We ran HSE06 on hexagonal CaCuP (P6_3/mmc, #194) (remark: doubtful) and found that its calculated band gap is 0.4 eV. In experiments on CaCuP (hexagonal, planar Cu-P sheets, P63/mmc), the optical gap is 2.5 eV (film, optical transmission and reflection).
When monoclinic CdPb3Sn2S6 (Pm, #6) (under 3 GPa pressure) is calculated with SevenNet-0 (machine-learned potential), the volume is 24 Å³/atom.
We ran PBEsol on orthorhombic La3ZnCd (Cmcm, #63) and found that its energy of formation is -0.2 eV/atom.
We ran AM05 on Ba2FeAgO6 (Fm-3m) (remark: not the ground state) and found that its density of states within about 0.2 eV of the Fermi level is 0.590 states/eV per atom, its spin polarisation near the Fermi level is -38.21 % and its largest spin moment on one atom is 2.411 μB.
When hexagonal TaOsP (P-62m, #189) is calculated with PBEsol, the density of states within about 0.2 eV of the Fermi level is 0.775 states/eV per atom, the shear modulus (Hill average) is 101.0 GPa, the Young's modulus (Hill average) is 272.1 GPa, the elastic constant C11 is 498.4 GPa, the elastic constant C12 is 218.2 GPa and the elastic constant C13 is 224.2 GPa.
When cubic InSbO4 (F-43m, #216) is calculated with PBEsol, the lowest optical phonon at the zone centre (negative if imaginary) is -121.3 cm⁻¹.
We ran PBEsol on tetragonal HfTiTaSn (P4mm, #99) and found that its density of states within about 0.2 eV of the Fermi level is 0.672 states/eV per atom, its mean Fermi velocity is 3.738 10⁵ m/s, its shear modulus (Hill average) is 56.71 GPa, its Young's modulus (Hill average) is 149.3 GPa, its elastic constant C11 is 178.7 GPa and its elastic constant C12 is 130.4 GPa.
When rhombohedral Sc2SiTe (R-3m, #166) (under biaxial strain of +2% in the (10-10) plane, other dimensions fixed) is calculated with PET-OMat-S (machine-learned potential), the energy relative to the unstrained cell is 8.566 meV/atom and the mean in-plane stress, positive in tension is 2.840 GPa.
When orthorhombic Ta2Nb2Mn (Fmmm, #69) is calculated with AM05, the density of states within about 0.4 eV of the Fermi level is 0.912 states/eV per atom.
We ran r2SCAN on cubic CaMgAl2 (Fm-3m, #225) and found that its volume is 22 Å³/atom.
We ran CAM-B3LYP on trigonal HfSnSSe3 (P3m1, #156) (under 2 GPa pressure) and found that its calculated smallest direct gap is 4.697 eV.
We ran PET-MAD-S 1.6 (machine-learned potential) on orthorhombic K2CuI (Cmcm, #63) and found that its shear modulus (Hill average) is 7.34 GPa, its Young's modulus (Hill average) is 17.67 GPa, its Poisson's ratio (Hill average) is 0.203, its longitudinal speed of sound in a polycrystal is 2.644 km/s, its transverse speed of sound in a polycrystal is 1.614 km/s and its elastic Debye temperature is 155.7 K.
When RbTaSBr4 (C2) is calculated with DD-r2SCANH, the calculated smallest direct gap is 4.106 eV.
When orthorhombic Zr2PtCuAl4 (Amm2, #38) is calculated with r2SCAN+SOC, the energy of formation is -0.7 eV/atom.
When HgMg2S2Se (R3m) is calculated with r2SCAN, the mean electron mass is 0.16 m_e.
We ran mTASK on tetragonal Mg2SiGeAs4 (I-4, #82) and found that its hole mass (harmonic mean over directions) is 0.313 m_e.
When hexagonal SrPdSb (P6_3/mmc, #194) is calculated with r2SCAN, the density is 6.364 g/cm³, the mean distance to the nearest neighbour is 2.907 Å, the lattice constant a is 4.526 Å, the lattice constant c is 9.290 Å and the mean distance from the Sb site to its 3 nearest neighbours is 2.613 Å.
We ran MACE-MPA-0 (machine-learned potential) on orthorhombic MgCd3SeTe3 (Amm2, #38) and found that its bulk modulus is 35 GPa.
When rhombohedral In3Ga3Al2P8 (R3m, #160) is calculated with r2SCAN, the density is 3.975 g/cm³, the mean distance to the nearest neighbour is 2.401 Å, the lattice constant a is 3.977 Å, the lattice constant c is 78.26 Å and the mean distance from the P site to its 4 nearest neighbours is 2.440 Å.
When trigonal RbKZn2P2 (P-3m1, #164) is calculated with optB86b-vdW (remark: without LO-TO splitting), the top optical phonon is 313 cm-1.
When tetragonal Ti2Au (I4/mmm, #139) is calculated with AM05, the elastic constant C13 is 139.8 GPa, the elastic constant C33 is 175.1 GPa, the elastic constant C44 is 100.5 GPa, the Poisson's ratio (Hill average) is 0.335, the longitudinal speed of sound in a polycrystal is 4.741 km/s and the transverse speed of sound in a polycrystal is 2.360 km/s.
When Sr2Ta2O7 (C2/m) is calculated with PBEsol, the transverse speed of sound in a polycrystal is 2.149 km/s and the elastic Debye temperature is 277.2 K.
When Sn5S4Te (C2/m) is calculated with PET-OMAD-S (machine-learned potential), the lowest optical phonon at the zone centre (negative if imaginary) is 18.12 cm⁻¹.
When tetragonal Ca3SnSe4 (P4/mmm, #123) (under 2 GPa pressure) is calculated with vdW-DF3-opt1, the volume is 25 Å³/atom.